Calculations on Na2ZnSiSe3S (P1) with r2SCAN+rVV10 yield a bulk modulus of 32 GPa.
With r2SCAN meta-GGA, we obtain for ordered Mg0.2Zn0.8S (I-4m2) a bulk modulus of 74 GPa.
Calculations on MoTaZr2Ba24O32 (P4/mmm) with r2SCAN meta-GGA yield a bulk modulus of 80 GPa.
With r2SCAN meta-GGA, we obtain for La4Nd2O9 (C2/m) a bulk modulus of 119 GPa.
Calculations on NaSbO4H2 (C2/c) with r2SCAN+rVV10 yield a bulk modulus of 56 GPa.
With r2SCAN meta-GGA, we obtain for Zr3Se (P4_2/n) a bulk modulus of 121 GPa.
With DFT (PBEsol), we obtain for Rh2TiSn (I4/mmm) a bulk modulus of 207 GPa.
Calculations on Ti5Cu2O11 (P1) with r2SCAN+U yield a bulk modulus of 89 GPa.
Calculations on Co2Mn2GeSi (P4mm) with r2SCAN meta-GGA yield a bulk modulus of 125 GPa.
Calculations on La3Ge5 (Cmcm) with r2SCAN meta-GGA yield a bulk modulus of 73 GPa.
With r2SCAN meta-GGA, we obtain for RuNb3 (P4/mmm) a bulk modulus of 211 GPa.
With r2SCAN meta-GGA, we obtain for GaRuLa4Te2 (R-3m) a bulk modulus of 57 GPa.
With r2SCAN meta-GGA, we obtain for Ni2Mg7CaO10 (C2/m) a bulk modulus of 166 GPa.
With r2SCAN+rVV10, we obtain for Sn2Al3LaCa2O12 (I4_1/acd) a bulk modulus of 151 GPa.
With r2SCAN+rVV10, we obtain for Co3IrGe3Sb6Se3 (R-3) a bulk modulus of 95 GPa.
Calculations on Mg2Nd (Fd-3m) with r2SCAN meta-GGA yield a bulk modulus of 40 GPa.
With r2SCAN+U, we obtain for SnMn4Ca33O38 (R3) a bulk modulus of 116 GPa.
With r2SCAN meta-GGA, we obtain for Ni2Y3Lu3 (Pmc2_1) a bulk modulus of 56 GPa.
With DFT (PBEsol), we obtain for AgMo4B4Sb (I-42m) a bulk modulus of 193 GPa.
Calculations on Sn3Zr4CuTe4 (P-42m) with DFT (PBEsol) yield a bulk modulus of 97 GPa.
Calculations on ScMgSi2Te6 (R3) with r2SCAN+rVV10 yield a bulk modulus of 31 GPa.
With r2SCAN meta-GGA, we obtain for Pt2GaO6 (P42/mnm) a bulk modulus of 246 GPa.
With r2SCAN meta-GGA, we obtain for CoNi12Ga2Sb (P4/mmm) a bulk modulus of 201 GPa.
Calculations on zinc-blende magnesium sulfide with r2SCAN meta-GGA yield a bulk modulus of 60 GPa. Experiment gives MgS (Fm-3m) a bulk modulus of 78.9 GPa (powder, high-pressure equation of state).
With r2SCAN meta-GGA, we obtain for Cu21Mn3Si3O32P5 (P1) a bulk modulus of 71 GPa.
Calculations on BiInHf2Ti4O16 (P2/c) with r2SCAN+rVV10 yield a bulk modulus of 158 GPa.
Calculations on SnSr3NaSe3 (I-43m) with r2SCAN meta-GGA yield a bulk modulus of 36 GPa.
With r2SCAN meta-GGA, we obtain for TiHfRa2O6 (Fm-3m) a bulk modulus of 171 GPa.
With r2SCAN meta-GGA, we obtain for Ta5Tm6C11 (P2/m) a bulk modulus of 200 GPa.
Calculations on Ti31N38 (P-4m2) with r2SCAN meta-GGA yield a bulk modulus of 100 GPa.
Calculations on Ga12Ba32O (P1) with r2SCAN+rVV10 yield a bulk modulus of 14 GPa.
Calculations on BiCe11O24 (P2/m) with r2SCAN meta-GGA yield a bulk modulus of 188 GPa.